Simulation summary

formula  space group  case  functional  remark  result  experiment
hcp Zn  P6<sub>3</sub>/mmc, No. 194  P = 6 GPa  PET-OMAD-S (machine-learned potential)  doubtful: it relaxed to a cell whose proportions differ from the given one's by over 8%  volume per atom 13 Å³ per atom  Zn (P63/mmc) at ambient pressure: volume 15.21 Å³/atom (diffraction)
SnSi<sub>3</sub>CGe<sub>3</sub>  Cm, No. 8  (001) plane strained biaxially by -1.5%  DFT-PBEsol  -  energy difference ΔE with respect to the unstrained lattice 5.103 meV atom⁻¹; mean in-plane stress σ<sub>∥</sub> (positive = tensile) -2.696 GPa  -
TiSnBa<sub>2</sub>O<sub>6</sub>  P4mm, No. 99  -  DFT-PBE  -  E − E(P4/mmm) -14.57 meV atom⁻¹  -
AlAsO4  P3221  -  SevenNet-l3i5 (machine-learned potential)  -  min. optical phonon freq. at Γ (imag. as negative) 44.81 cm^-1  -